First-principles data

Q: What does PET-OMat-S (machine-learned potential) give for rhombohedral AgBiTe<sub>2</sub> (silver bismuth telluride) [R-3m]?
A: The volume per atom is 30 Å3/atom.
Measurements on AgBiTe2 (P-3m1) find a volume of 29.89 Å³/atom (diffraction).